Al₂BaGeS₆ [No. 1], neutral V_S defect, S-rich
functional: DFT (r2SCAN)
ΔEf: 1.93 eV

chalcopyrite copper indium telluride
functional: HSEsol
calculated minimum direct band gap: 1.05 eV
calculated density: 6.11 g cm⁻³
energy relative to competing phases: -64 meV/atom
experiment: band gap = 0.95 eV, density = 6.1 g/cm³ (chalcopyrite)

KSnTe₂ (potassium tin telluride) [No. 140]
functional: r²SCAN+rVV10
bulk modulus K: 22 GPa

CdIn₂S₃Se [No. 44]
functional: DFT (r2SCAN)
calculated density: 5.10 g cm⁻³
energy relative to competing phases: 13 meV/atom
cohesive energy Ec: 3.25 eV per atom

Sr-Ag-In compound SrAg₂In₃ [No. 191]
functional: DFT (r2SCAN)
ΔEf: -0.32 eV per atom

CaZn₇Ni₈O₁₆ (calcium zinc nickel oxide) [No. 166], temperature: 300
functional: Boltzmann equation in r²SCAN+U
average phonon linewidth-to-frequency ratio at 300 K from the Boltzmann transport equation with r2SCAN+U: 3.81 %

Co₇Ge₈TaTe₈ [No. 1]
functional: DFT (r2SCAN)
maximum local magnetic moment: 0.77 μB
volume magnetization μ0M: 0.00 T
spin polarization ratio at the Fermi energy (absolute value): 0.00 %
FM stabilisation energy against the most favourable competing order: -19.2 meV per magnetic atom

Ca₃Fe₂Re₂O₁₂ (calcium iron rhenium oxide) [No. 1]
functional: r²SCAN+U
maximum local magnetic moment: 3.52 μB
volume magnetization μ0M: 0.00 T
FM stabilisation energy against the most favourable competing order: -6 meV per magnetic atom